Calculated properties

Task: estimate the PBEsol result for CdBe3S3Se (Pmm2).
Answer: V/N 17.2 Å³/atom

When FeAl (Pm-3m) at ambient pressure is measured, the ordered moment is 0 μB (for Fe).
Task: estimate the LDA result for FeAl (Imma) (pressurized to 6 GPa) (remark: doubtful: the cells may differ in a second way, such as a distortion that only some of them made, so their differences needn't come from the stated change).
Answer: density of states within about 0.2 eV of the Fermi energy 0.834 states/eV per atom, mean Fermi speed 2.923 10⁵ m/s, spin polarization around the Fermi energy -39.12 % and maximum site-projected spin moment 1.905 μB

Q: What does r²SCAN give for YInO3 (Pnma)?
A: The mean high-frequency relative permittivity is 4.222 and the long-wavelength refractive index n∞ averaged over polarisation directions is 2.055.

Task: estimate the r²SCAN result for Fr2Ag3Au3S4 (P-1).
Answer: electron effective mass 0.40 m0

Q: What does r²SCAN give for Cu2STe (P-4m2)?
A: The density of states within about 0.2 eV of the Fermi energy is 0.596 states/eV per atom, the mean Fermi speed is 4.872 10⁵ m/s, the polarization-averaged intraband plasma energy is 4.735 eV, the free-carrier plasma energy in the ab plane is 5.247 eV, the Drude ħω_p (c-axis component) is 3.493 eV and the bulk resistivity × MFP, directional mean is 13.42 10⁻¹⁶ Ω m².

Task: estimate the GFN1-xTB (tight binding) result for Al5P4Sb (I-4m2) (remark: without LO-TO splitting).
Answer: highest phonon wavenumber at q = 0 (without LO–TO splitting) 426 cm^-1

Task: estimate the AK13 result for Ba4Hf3ZrO12 (P4/mmm).
Answer: mean high-frequency relative permittivity 4.262, long-wavelength refractive index n∞ averaged over polarisation directions 2.064 and refractive index difference ne − no -0.002

Q: What does PBEsol give for BaAuO2 (C2/m) (remark: without LO-TO splitting)?
A: The highest phonon wavenumber at q = 0 (without LO–TO splitting) is 587 cm^-1.